Formula  Symmetry  Case  Functional  Result  experiment
Pb5Se3Te2  C2/m, #12  (001) biaxial strain, ε = +0.5%  PBEsol  E(ε) − E(0) 0.420 meV/atom; average of the two in-plane principal stresses (tension taken as positive) 0.460 GPa  -
BaCuP  P63/mmc, #194  +1% [0001] uniaxial strain, lateral dimensions fixed  r2SCAN  calculated band gap 0.00 eV  -
MgZnO2  Pmc21  -  PBE0@PBE  calculated minimum direct band gap 4.613 eV  MgZnO2 (alloy, P63mc): band gap = 4.5 eV (film)
TiMoCo  Ima2, #46  (100) biaxial strain, ε = +1.2%  PBEsol  lattice parameter a 4.749 Å; b-axis lattice constant 5.913 Å; unit cell dimension c 5.944 Å; mass per unit volume 8.069 g cm⁻³; avg. NN distance r_NN 2.474 Å; shortest Mo–neighbor distance in the first coordination shell 2.524 Å  -